* BP, sheet: GGA-PBE computed lowest direct band-gap energy E_dir 0.909 eV
* wurtzite GaSb (P63mc): PW91 V/N 29.9 Å3/atom
* lead bismuth telluride PbBi2Te4, free-standing 2D crystal: GGA-PBE ionisation energy 5.45 eV
* BaAl2TiO6 (Imm2): SevenNet-0 (machine-learned potential) V/N 11.0 Å3/atom
* TaTiSiGe (Pmm2): GGA-PBE ΔEf -0.33 eV per atom
* GeAsSe, free-standing 2D crystal, uniaxially strained in-plane by +2%, normal to a shortest lattice vector: GGA-PBE E_vac − E_CBM 3.93 eV
* InGa2PAs2 (P3m1, no. 156): PBE+D3(BJ) (remark: doubtful: it includes the strain energy of another functional's geometry) ΔEf -0.25 eV per atom
* CaZn2NSb (Pmmm), at 1.5 GPa: SevenNet-0 (machine-learned potential) V/N 18.0 Å3/atom
* lanthanum copper nickel arsenide La2Cu9Ni3As7 (P-6, no. 174): GGA-PBE total magnetic moment per atom 0.00 μB/atom
* SnGeO2 (P4mm): HSE computed band-gap energy 1.03 eV
* Cu2O (Pn-3m), at 6 GPa: HSE computed band-gap energy 2.18 eV [experiment: Cu2O (cuprite, Pn-3m) at ambient pressure: band gap = 2.06 eV]
* Cu (Fm-3m), at 9 GPa: rSCAN electronic density of states near the Fermi level (within about 0.2 eV) 0.271 states/eV per atom, average band velocity magnitude at EF 11.79 10⁵ m/s
* Ca4NSbBr2 (I-4m2, no. 119), at 2 GPa: PBE0@PBE computed lowest direct band-gap energy E_dir 3.063 eV
* gallium(III) nitride (GaN), free-standing 2D crystal: SCAN ionisation energy 5.57 eV
* tetragonal barium titanium oxide, +0.75% equibiaxial strain in (100): rigid-ion Morse (force field) (remark: doubtful) V/N 12.9 Å3/atom [experiment: unstrained BaTiO3 (P4mm): volume = 12.81 Å³/atom (298 K, diffraction)]
* GaIn2SbAs2 (I-4m2): PBE+D3(BJ) ΔEf -0.12 eV per atom
* W4Se7Te (P3m1), +1% biaxial strain in the (0001) plane: PBE+D3(BJ) (0001) out-of-plane strain -0.384 %
* AgCuCd intermetallic (Imma, no. 74): DFT-LDA electronic density of states near the Fermi level (within about 0.2 eV) 0.344 states/eV per atom
* ordered InSe0.5S0.5 (P-6m2, no. 187): PET-OMAD-S+D3(BJ) (machine-learned potential) (remark: without LO-TO splitting) maximum zone-center phonon frequency (no LO-TO splitting) 284 cm⁻¹
* europium(II) oxide (EuO) (Fm-3m, no. 225), +1% strain applied along the [111] axis: PBE+U (remark: doubtful: the result may owe much to the strain of another method's geometry) electronic density of states near the Fermi level (within about 0.2 eV) 0.129 states/eV per atom, degree of spin polarisation around EF 99.84 %
* bcc niobium metal, +2% equibiaxial strain in (001): GGA-PBEsol electronic density of states near the Fermi level (within about 0.2 eV) 1.504 states/eV per atom, average band velocity magnitude at EF 5.499 10⁵ m/s, mean in-plane stress (negative in compression) 4.375 GPa
* Ni2CuSn intermetallic (Ama2, no. 40), +0.5% equibiaxial strain in (001): MACE-MPA-0 (machine-learned potential) E(ε) − E(0) 0.493 meV/atom, mean in-plane stress (negative in compression) 1.180 GPa
* ordered InP0.5Sb0.5 (R3m, no. 160), +2% equibiaxial strain in (0001): GGA-PBE (0001) out-of-plane strain -1.071 %
* La2CuAl (P4/mmm), -1.5% uniaxial strain along [001]: GGA-PBE a 3.689 angstrom, c lattice constant 7.616 angstrom, density 5.903 g/cm3, average nearest-neighbour interatomic distance 3.210 angstrom, minimum first-shell distance around La 3.190 angstrom, longest La–neighbour distance in the first coordination sphere 3.944 angstrom
* palladium nickel germanide PdNiGe2 (P21/m, no. 11): SevenNet-l3i5 (machine-learned potential) V/N 15.3 Å3/atom
* L12 PdAu3 (Pm-3m), +1.5% uniaxial strain along [001]: EAM (force field) (remark: without LO-TO splitting) maximum zone-center phonon frequency (no LO-TO splitting) 146 cm⁻¹
* niobium vanadium silicide NbV4Si3 (I4/mcm, no. 140), +3.6% equibiaxial strain in (001): r²SCAN V/N 14.3 Å3/atom
* rock-salt chromium mononitride: GGA-PBEsol (remark: not the ground state) stiffness matrix element C12 105.7 GPa, stiffness matrix element C44 68.91 GPa, highest spin moment of any atom 1.737 Bohr magnetons, ν_VRH 0.303, longitudinal wave speed cL in a polycrystal 7.363 km s⁻¹, S-wave velocity of the polycrystalline material 3.917 km s⁻¹ [experiment: ordered moment = 2.4 μB (for Cr, in the orthorhombic phase below the Néel point, by neutron diffraction); CrN (Fm-3m): Poisson's ratio = 0.22 (film)]
* ordered Hf0.5Zr0.5N (Fdd2, no. 43): rSCAN (remark: doubtful: it includes the strain energy of another functional's geometry) ΔEf -1.97 eV per atom
* GeSi2 (Imma, no. 74), at 1.5 GPa: GGA-PBEsol hole effective mass (harmonic mean over directions) 0.175 mₑ
* PtCu3 (Pm-3m): rev-vdW-DF2 electronic density of states near the Fermi level (within about 0.2 eV) 0.432 states/eV per atom, average band velocity magnitude at EF 5.990 10⁵ m/s, Hill-averaged shear modulus GH 56.21 GPa, E_VRH 152.0 GPa, stiffness matrix element C11 211.8 GPa, stiffness matrix element C12 151.5 GPa
* CuBi intermetallic (P63/mmc, no. 194), +1.2% strain applied along the [1-100] axis: GGA-PBEsol V/N 20.9 Å3/atom